DFT results

1T-SnS2, (0001) biaxial strain, ε = +1% by GW (G0W0@PBE) => calculated smallest direct gap 2.127 eV [experiment: unstrained SnS2 (CdI2 type, P-3m1): smallest direct gap = 2.88 eV (single crystal, forbidden direct transitions, optical absorption)]
antifluorite Li2Te [Fm-3m] by GGA-PBE => calculated smallest direct gap 3.268 eV
ordered Cd0.5Hg0.5Se [No. 115] by HSE => calculated smallest direct gap 0.345 eV
AlGa2P2Sb [No. 8], cell parameters taken from Ga2AlP2As by DFT-LDA => calculated smallest direct gap 0.624 eV
zinc-blende InP, +2% (111) biaxial strain, out-of-plane dimension fixed by PW91 => calculated smallest direct gap 0.155 eV [experiment: unstrained InP (F-43m): band gap = 1.35 eV (300 K)]
zinc-blende AlAs [No. 216] by HSE06@PBE => calculated smallest direct gap 2.780 eV [experiment: smallest direct gap = 3.03 eV (zincblende, 300 K, excitonic gap, high impurity content, photoluminescence)]
CuAu-ordered Ga0.5Al0.5N [No. 115] by GGA-PBEsol => calculated smallest direct gap 2.776 eV
MgSiO3 [R-3c] by DFT-LDA => calculated smallest direct gap 3.861 eV [experiment: MgSiO3 (enstatite, Pbca): band gap = 8.8 eV (300 K, normal-incidence specular reflectance)]
rock-salt NaCl [Fm-3m], at 2 GPa by HSE => calculated smallest direct gap 6.895 eV [experiment: NaCl (NaCl structure, Fm-3m) at ambient pressure: band gap = 8.5 eV (approximate value)]
MgGeN2 [No. 156] by GGA-PBEsol => calculated smallest direct gap 0.211 eV [experiment: MgGeN2 (Pna21): band gap = 4.28 eV (film, optical transmittance)]
ordered Sc0.5Al0.5N [No. 166], (0001) biaxial strain, ε = -1.6% by HSE => calculated smallest direct gap 3.883 eV
MgSe2 [No. 205], cell parameters taken from MgTe2 by HSE06@PBE => calculated smallest direct gap 2.402 eV
wurtzite ZnO [No. 186], ε_[0001] = +1.5%, uniaxial by PBE0@PBE => calculated smallest direct gap 3.281 eV [experiment: unstrained ZnO (P63mc): band gap = 3.2 eV (bulk)]
TiSi3C4 [No. 115], (001) biaxial strain, ε = +1% by DFT-LDA => calculated smallest direct gap 1.318 eV
BN [No. 187], at p = 1.5 GPa by GW (G0W0@PBE) => calculated smallest direct gap 5.995 eV [experiment: BN (hexagonal (layered), P63/mmc): smallest direct gap = 6.42 eV (film, 300 K, photocurrent excitation spectroscopy)]
zinc-blende ZnS, (001) biaxial strain, ε = +0.8% by HSE06@PBE => calculated smallest direct gap 3.348 eV [experiment: unstrained ZnS (zincblende, F-43m): band gap = 3.68 eV (300 K)]
InB3N4 [P-43m], +0.75% biaxial strain in the (001) plane by HSE06@PBE => calculated smallest direct gap 4.545 eV
GaSrGeH [No. 156] by HSE06@PBE => calculated smallest direct gap 1.200 eV
zinc-blende GaP, (001) biaxial strain, ε = -1.2% by PBE0@PBE => calculated smallest direct gap 3.563 eV [experiment: unstrained GaP (zincblende, F-43m): smallest direct gap = 2.8 eV (Γ15v to Γ1c)]
ordered In0.5Al0.5P [No. 156], (0001) biaxial strain, ε = -1.5% by B3LYP => calculated smallest direct gap 2.856 eV [experiment: In0.5Al0.5P (zincblende random alloy, F-43m): smallest direct gap = 2.6 eV (film, low-temperature optical absorption)]
wurtzite AlN, (0001) biaxial strain, ε = -1% by GGA-PBE => calculated smallest direct gap 4.258 eV [experiment: unstrained AlN (adamantine, P63mc): band gap = 6.2 eV (300 K)]
BaClI [No. 129] by PBE+D3(BJ) => calculated smallest direct gap 4.004 eV
argutite (GeO2), (001) biaxial strain, ε = +0.75% by HSE06@PBE => calculated smallest direct gap 3.329 eV [experiment: unstrained GeO2 (rutile, P42/mnm): band gap = 4.68 eV (10 K, optical absorption)]
α-AlF3 [No. 167], (0001) biaxial strain, ε = -1.5% by PBE0@PBE => calculated smallest direct gap 11.19 eV [experiment: unstrained AlF3 (R-3c): band gap = 11.0 eV (approximate value)]